DFT results

Formula, Symmetry, Case, experiment, Method, Formation energy [eV/atom]
wurtzite-derived BeSiN₂, -, -, -, vdW-DF2, -1.22
SiP2O7, Pa-3, -, -, HSE06, -2.39
LiNO3, R-3c, -, "formation enthalpy -482.9 kJ/mol (298.15 K, National Bureau of Standards evaluation of thermochemical measurements)", RPBE, -0.82
SrMg₃SiN₄, I4₁/a, -, -, HSE06+D3, -1.21
Fe2(SeO3)3, P63/m, -, Fe2(SeO3)3 (phase not stated): formation enthalpy -1706.2 kJ/mol (298 K), GGA-PBEsol, -0.95
neighborite (NaMgF₃), -, -, "formation enthalpy -1716 kJ/mol, or -3.557 eV/atom (298 K)", GGA-PBEsol, -3.23
Li₂Pt₃B, P4₃32, -, -, BEEF-vdW, -0.56
YNi2B2C, I4/mmm, -, -, r²SCAN, -0.56
rhombohedral BiFeO3, R3c, -, -, HSE06+D3, -1.47
α-AgGaO₂, R3̄m, -, -, BLYP, -1.25
KBO2, R-3c, -, formation enthalpy -994.96 kJ/mol (298 K), "BEEF-vdW, with its ensemble's spread", -2.33
CrC₆O₆, Pnma, -, -, vdW-DF-cx, -0.77
CeSn₃, Pm3̄m, -, "formation enthalpy -234 kJ/mol (give or take 0.021, by direct calorimetry)", BLYP, -0.36
Cr₂N, P3̄1m, -, formation enthalpy -26.3 kcal/mol (298 K), r²SCAN+D4, -0.48
Rb₃Sb₂Br₉, P3̄m1, -, -, MS2, -1.18
vacancy-ordered double perovskite Rb₂SnBr₆, Fm3̄m, -, -, r²SCAN, -1.40
half-Heusler HfPdSn, F4̄3m, -, -, RPBE, -0.67
pyrite-type SiAs₂, -, -, "SiAs2 (Pbam): formation enthalpy -11.1 kJ/mol (298 K, direct synthesis drop calorimetry)", r²SCAN+D3, -0.01
In₂Te₃, Imm2, geometry: r2SCAN-rVV10, In2Te3 (F-43m): formation enthalpy -47 kcal/mol (298 K), RPA, -0.40
bismuthinite (Bi₂S₃), Pnma, -, "formation enthalpy -143.1 kJ/mol, or -0.2966 eV/atom (298 K, tabulated standard enthalpy of formation)", B3LYP, -0.34
2H-GaS, -, -, formation enthalpy -209.3 kJ/mol (298 K), optB88-vdW, -0.70
BaHgS₂, Pmc2₁, -, -, r²SCAN, -1.37
FeB-type TiSi, Pnma, -, "formation enthalpy -145 kJ/mol, or -0.752 eV/atom (direct reaction calorimetry)", r²SCAN+D4, -0.82
1T-ZrSe₂, -, -, -, r²SCAN+D4, -1.58